* K2ZnTe2 (Ibam): HSE06 hybrid DFT computed smallest direct band-gap energy E$_{g}$,dir 3.09 eV, computed E$_{g}$ (with SOC) 2.64 eV, computed minimum direct band gap with spin-orbit coupling 2.84 eV [experimental value: band gap = 3.0 eV (powder, optical)]